Simulation summary

r2SCAN predicts that orthorhombic Ni2Si ((100) biaxial strain, ε = -2.25%) has an average DOS within approximately ±0.4 eV of the Fermi level of 0.353 states/eV per atom, a strain energy Es of 10.73 meV atom⁻¹ and a mean in-plane stress σ∥ (positive = tensile) of -7.015 GPa.
HSE06 predicts that orthorhombic HfSn2SiO8 (Pmmn) has an absorption edge at α = 10 μm⁻¹ of 5.727 eV, a R at 589 nm of 10.04 %, a n at 589 nm of 1.927, an extinction coefficient k at 589 nm of 0.000, a n at 193 nm of 2.320 and an extinction coefficient k at 193 nm of 0.299.
r2SCAN gives Ti2MoPd (P4/mmm) (remark: doubtful: the k-mesh, or the interpolation on it, may be too coarse) a single-crystal elastic constant C11 of 264.5 GPa and a single-crystal elastic constant C12 of 152.5 GPa.
HSEsol gives monoclinic SrRuO3 (P21/m) a polycrystalline shear wave velocity of 3.500 km s⁻¹ and a θD^el of 506.2 K. Experimentally, SrRuO3 (Pnma) has a transverse speed of sound of 3.083 km/s (polycrystal, 295 K, experimental column of Table IV) and a Debye temperature of 448 K (polycrystal, from elastic constants, speeds of sound).
PBEsol predicts that MoRh2Al3 (P4/mmm) has a cell volume per atom of 13.7 Å³/atom.
r2SCAN gives rhombohedral Hf2Zr2C3O (R-3m) (pressurized to 15 GPa) a single-crystal elastic constant C33 of 479.0 GPa, a single-crystal elastic constant C44 of 202.8 GPa, an isotropic Poisson ratio (VRH) of 0.232, a polycrystalline longitudinal sound velocity of 7.213 km s⁻¹, a polycrystalline shear wave velocity of 4.261 km s⁻¹ and a θD^el of 616.0 K.
PET-OMat-S (machine-learned potential) predicts that tetragonal Co2CuAl4 (I4/mmm) has a lowest ω_opt(Γ) (< 0 if imaginary) of 65.19 cm-1.
MACE-MPA-0+D3(BJ) (machine-learned potential) gives monoclinic C3H5AuClN (P21/m) (remark: without LO-TO splitting) a highest phonon wavenumber at q = 0 (without LO–TO splitting) of 3083 cm-1.
PET-MAD-S 1.6 (machine-learned potential) predicts that rhombohedral Ag3NO3Se (R3c) (under uniaxial strain of +1% in the [1-100] direction) has a cell volume per atom of 14.9 Å³/atom.
G0W0+BSE gives tetragonal BaCaZr2O6 (P4/mmm) (same cell size and shape as BaCaTi2O6) a refractive index n at 589 nm with electron-hole interaction of 2.086.
r2SCAN predicts that orthorhombic Ti3TaCo4Cu4 (Pmm2) (remark: doubtful: it includes the strain energy of another functional's geometry) has a formation energy per atom of 0.02 eV/atom.
r2SCAN gives CsK3S2 (P-4m2) a lowest ω_opt(Γ) (< 0 if imaginary) of 57.11 cm-1.
AM05 gives Zr4Ti4CdAg3 (I4mm) (remark: doubtful: it includes the strain energy of another functional's geometry) a formation energy per atom of -0.07 eV/atom.
HSE06 gives orthorhombic Tl2Ag2SeS (Ima2) a calculated band gap of 1.07 eV.
r2SCAN gives cubic La2AsN (Fd-3m) a configurational energy (P4/mmm ordering taken as zero) of -226.3 meV atom⁻¹.
r2SCAN predicts that rhombohedral TaNbV2Se6 (R3) (remark: doubtful: it includes the strain energy of another functional's geometry) has a formation energy per atom of -0.86 eV/atom.